DFT results

- TmPt4Hg (F-43m): the Hubbard-I limit (on PBEsol, with multiplets scaled to measurement) f-ion oxidation state (Hubbard-I) 3, Hubbard-I charge-transfer energy ΔCT (filled bands → f shell) 2.1 eV